Computed values

When the (110) surface plane of intermetallic Sc2RuAl (Fm-3m, No. 225) is calculated with DFT (r2SCAN), the surface energy σ is 1.58 J m-2.
When Lu2O2(SO4) (C2/c, No. 15) is calculated with DFT (r2SCAN), the harmonic ρc_v(298 K) from r2SCAN is 2.57 MJ/(m³·K).
We ran spin-polarised G0W0@HSE06 (with r²SCAN+U's spin-orbit coupling added) on MnAl3Sb3Se (R3m, No. 160) (start: HSE06) and found that its SOC-corrected G₀W₀ bandgap (HSE06 starting point) is 1.90 eV, its energy separation between spin-up and spin-down conduction band minima from one-shot GW on HSE06 with spin-orbit interaction is 0.00 eV and its offset of the lowest unoccupied d level above the conduction band edge from HSE06-based G₀W₀ including spin-orbit coupling is 0.88 eV.
When Pb2TiO4 (P42/mbc) is calculated with DFT (r2SCAN), the formation energy is -2.15 eV/atom.
We ran DFT (r2SCAN) on TaVSi (Pnma) and found that its shear modulus of elasticity is 130 GPa and its modulus of elasticity in tension is 326 GPa.
When D03-ordered Fe3Co is calculated with DFT (r2SCAN), the crystallographic density D_x is 8.22 g/cm³, the signed distance to the hull of all other phases (positive above) is 17 meV per atom, the cohesive energy is 4.79 eV/atom and the density of states at the Fermi level is 0.32 per eV per atom.
We ran r²SCAN+rVV10 on CuSi2BS6 (I-42d, No. 122) and found that its crystallographic density D_x is 3.00 g/cm³, its signed distance to the hull of all other phases (positive above) is 19 meV per atom and its cohesive energy is 4.47 eV/atom.
When LiBaH3 (lithium barium hydride) (Pm-3m, No. 221) (temperature: 300) is calculated with Boltzmann equation in PET-MAD, on a structure that the potential relaxed and DFT didn't, the relative weight of the Wigner coherence term in κ_lat at 300 K (BTE with an ML interatomic potential) is 3.00 %, the four-phonon scattering fraction for heat-carrying phonons at 300 K (BTE, MLIP) is 25.0 %, the MLIP-BTE mean free path Λ_50 at 50% thermal conductivity accumulation at 300 K is 111.3 nm, the lattice thermal conductivity κ_a at 300 K (Boltzmann transport, ML potential) is 6.81 W/(m·K), the bb component of the lattice thermal conductivity tensor at 300 K (BTE with MLIP force constants) is 6.81 W/(m·K) and the MLIP-based BTE lattice thermal conductivity along c at 300 K is 6.81 W/(m·K).
We ran AMSET without the carriers' screening of phonons (r²SCAN's bands fitted to HSE06's, with spin-orbit coupling) on SnSb2Te4 (P6_3mc, No. 186) (temperature: 600, bands: hse06, carriers: holes, doping: 19) and found that its AMSET thermopower at 600 K for 10¹⁹ cm⁻³ hole doping is 224 uV/K, its maximum p-type power factor at 600 K from AMSET is 15.9 μW/(cm K²), its AMSET best-axis power factor S²σ at optimal hole doping at 600 K is 25.6 μW/(cm K²), its AMSET p-type PF_best/PF_worst at 600 K and the optimal doping for the best axis is 2.1 and its maximum p-type thermoelectric figure of merit at 600 K (assumed κ_L) is 0.45.
We ran vdW-DF-cx on Na2PdTeSe (Imm2, No. 44) and found that its net magnetic moment μ is 0.00 μ_B/atom.
When the (10-14) surface of ilmenite NiTiO3 (R-3) is calculated with DFT (r2SCAN), the E_vac − E_VBM is 6.56 eV.
We ran r²SCAN, for one domain at 0 K on NaMg2AlSe4 (sodium magnesium aluminum selenide) (Pmn2_1, No. 31) and found that its absolute value of the piezoelectric charge constant d_33 along the c axis is 13.4 pC/N.
We ran Boltzmann equation in PET-MAD, on a structure that the potential relaxed and DFT didn't on In7As5S3 (R3m, No. 160) (temperature: 300, grain: 50) and found that its direction-averaged lattice thermal conductivity at 300 K from the phonon BTE with a machine-learning interatomic potential is 9.30 W/(m·K), its direction-averaged LTC in the isotopically pure limit at 300 K (MLP-based phonon BTE) is 9.31 W/(m·K), its mean frequency-normalised phonon linewidth at 300 K from MLIP-based Boltzmann transport is 1.38 %, its relative weight of the Wigner coherence term in κ_lat at 300 K (BTE with an ML interatomic potential) is 1.98 %, its four-phonon scattering fraction for heat-carrying phonons at 300 K (BTE, MLIP) is 16.3 % and its MLIP-BTE mean free path Λ_50 at 50% thermal conductivity accumulation at 300 K is 201.8 nm.
We ran PBE0, of the electrons alone, at long wavelengths on LuCdF5 (Cc) and found that its birefringence Δn is 0.032 and its index of refraction (n) is 1.557.
When Pb7Mn2Si6O21 (R32) is calculated with DFT (r2SCAN), the formation energy is -2.26 eV/atom.
When InN (indium nitride) (P4_2/mnm, No. 136) (temperature: 300) is calculated with Boltzmann equation in PET-MAD, on a structure that the potential relaxed and DFT didn't, the relative weight of the Wigner coherence term in κ_lat at 300 K (BTE with an ML interatomic potential) is 0.11 %, the four-phonon scattering fraction for heat-carrying phonons at 300 K (BTE, MLIP) is 6.5 %, the MLIP-BTE mean free path Λ_50 at 50% thermal conductivity accumulation at 300 K is 271.3 nm, the lattice thermal conductivity κ_a at 300 K (Boltzmann transport, ML potential) is 55.96 W/(m·K), the bb component of the lattice thermal conductivity tensor at 300 K (BTE with MLIP force constants) is 55.96 W/(m·K) and the MLIP-based BTE lattice thermal conductivity along c at 300 K is 74.45 W/(m·K). Measurements on InN (P63mc) find a thermal conductivity of 1.2 W/(cm K) and a thermal conductivity of 120 W/(m K) (295 K).